- Cu2Al2TeS3 in C2, bands: hse06, direction: fastest, kelvin: 300, field: 100, length: 50, height: 0.1: ensemble Monte Carlo (on r²SCAN's valleys corrected by HSE06, with an input set by hand) (remark: with an input chosen by hand) peak drift velocity vp of electrons 1.15 10⁷ cm/s, field strength at which the electron drift velocity rises to 90% of its maximum 40 kV/cm, drop in electron drift velocity from its peak to its value at twice the peak field 6 %, electron drift velocity at 100 kV/cm 1.14 10⁷ cm/s, average electron energy at 100 kV/cm 0.184 eV, average electron transit velocity for the first 50 nm traveled in a 100 kV/cm field 1.34 10⁷ cm/s
- MgIrIn2 in Cmcm: r²SCAN, with independent particles film extinction coefficient at 193 nm 2.02, thin-film refractive index (n) at λ = 193 nm 1.19
- Sc2SBr2 in P3m1, (01-11) slab: r²SCAN+rVV10 E_surf 0.05 J m⁻²
- Sn3Se4 in R-3m, (0001) slab: r²SCAN+rVV10 workfunction 5.27 eV
- AgZn2BO4 in Pmn21: r2SCAN ΔEf -1.64 eV atom⁻¹
- α-ZnP2O6: r²SCANh volume 11.3 Å3/atom; vs observed: volume = 11.31 Å³/atom (diffraction)
- K3Ca(BO3)2 in P-3m1: r2SCAN density 2.48 g/cm^3, energy relative to competing phases 27 meV/atom, crystal binding energy relative to isolated atoms 5.23 eV atom⁻¹, electronic density of states at the Fermi level N(EF) 0.39 per eV per atom
- Zn2TiO4 in Fd-3m, temperature: 300, mass of: Zn, mass: 50.9: Boltzmann equation in PET-MAD, on a structure that the potential relaxed and DFT didn't, with Zn's mass set to 50.9 coherence fraction κC/κL at 300 K (MLIP, BTE, one element's mass changed) 7.98 %, proportion of heat-carrying phonon scattering due to 4-phonon interactions at 300 K (Peierls-Boltzmann equation, machine-learning force field, one element assigned a different mass) 6.5 %, κ-weighted median phonon MFP at 300 K with mass substitution on one element (Boltzmann transport, ML force field) 46.1 nm, a-axis lattice thermal conductivity at 300 K (BTE, machine-learned potential, atomic mass of one element modified) 10.00 W/(m K), lattice thermal conductivity along the b axis at 300 K from the Boltzmann transport equation using a machine-learning potential with the atomic mass of one element changed 10.00 W/(m K), c-axis κL at 300 K (MLIP, phonon BTE, one element's mass modified) 10.00 W/(m K)
- NaP5 in Pnma: r2SCAN incompressibility 41 GPa
- Hf2CoAl8 in P4/mmm, (001) slab, spin-restricted: r2SCAN E_surf 1.70 J m⁻²
- Sc3TlO in Pm-3m, (100) slab: r²SCAN+rVV10 E_surf 1.37 J m⁻²
- CaBiO3 in P21/c, (001) slab: r²SCAN+rVV10 (remark: may be polar) E_surf 1.02 J m⁻²